Formula	Space group	measured	Method	Remark	Result
BaGa4O7	C2/c	-	r2SCAN+rVV10	-	V/N 14.8 Å³ per atom
zinc-blende CdTe	F-43m, cubic	band gap 1.44 eV, density 5.85 g/cm³ (cubic)	PBE0	-	calculated direct gap E_g^dir 2.09 eV; crystallographic density D_x 5.63 g cm⁻³
LaPt2Zn2	I4/mmm	-	GGA-PBEsol	-	crystallographic density D_x 11.59 g cm⁻³; density of states at the Fermi level 0.42 per eV per atom
SrAuAl	I41md	-	r²SCAN	-	net magnetic moment μ 0.00 μ_B/atom
wolframite-type NiMoO4	P2/c	NiMoO4 (C2/m): ordered moment 1.45 μB (for Ni, 1.5 K, neutron powder diffraction)	r²SCAN	-	largest site-resolved magnetic moment 1.60 μB; net magnetization 0.00 T; energetic preference for ferromagnetism over the lowest-lying alternative ordering -21 meV per magnetic atom
K2GeAs2O6	R-3m, rhombohedral	-	HSE	without LO-TO splitting	highest optical phonon frequency at Γ 786 cm⁻¹
defect chalcopyrite CdIn2Te4	I-4, tetragonal	electron mass 0.15 m_e (approximate, thermoelectric power)	r²SCAN	-	electron density-of-states effective mass 0.13 m₀; smallest principal value of the conduction-band effective mass tensor 0.12 m₀; maximum directional electron effective mass 0.20 m₀; energy of the next band above the CBM at the same k-point, relative to the CBM 0.60 eV; valence-band DOS effective mass 1.15 m₀; m_h* along the lightest direction 0.47 m₀
MgZnO2	Pna21, orthorhombic	-	r²SCAN	-	electron density-of-states effective mass 0.314 m₀; smallest principal value of the conduction-band effective mass tensor 0.317 m₀; maximum directional electron effective mass 0.323 m₀; energy of the next band above the CBM at the same k-point, relative to the CBM 4.19 eV; valence-band DOS effective mass 5.128 m₀; m_h* along the lightest direction 3.411 m₀
MoSe2	P-6m2, hexagonal	MoSe2 (hexagonal, P63/mmc): density 6.9 g/cm³ (298 K)	r2SCAN+D4	-	crystallographic density D_x 6.11 g cm⁻³; E_hull (compound itself excluded from the hull) 23 meV/atom
YRu2Si2	I4/mmm, tetragonal	-	phonons alone in r2SCAN, at 300 K	-	electron mean free path λ at 300 K (r2SCAN) 9.1 nm
Mn2Cu4InAl	R-3m, rhombohedral	-	r²SCAN	-	V/N 13.8 Å³ per atom
Bi2TeSeS	R3m, rhombohedral	-	r2SCAN+rVV10	-	net magnetic moment μ 0.00 μ_B/atom